Experimentally, SiO2 (P42/mnm) at ambient pressure has a highest zone-centre phonon of 966.2 cm⁻¹ (Raman). We ran AM05 on pyrite-type silicon(IV) oxide (at a pressure of 1.5 GPa) (remark: without LO-TO splitting) and found that its top zone-centre optical mode is 813 cm-1.
In experiments on unstrained V2O5 (layered V2O5 (PDF 41-1426), Pmmn), the highest zone-centre phonon is 996 cm⁻¹ (powder, operando Raman spectroscopy). We ran r²SCAN on α-divanadium pentoxide in Pmmn (under biaxial strain of +1.5% in the (100) plane) (remark: without LO-TO splitting) and found that its top zone-centre optical mode is 1057 cm-1.
When InAl3As4 in Pmm2 is calculated with SevenNet-l3i5 (machine-learned potential) (remark: without LO-TO splitting), the top zone-centre optical mode is 354 cm-1.
When NbSi3CGe3 in Pmm2 is calculated with PBEsol (remark: without LO-TO splitting), the top zone-centre optical mode is 656 cm-1.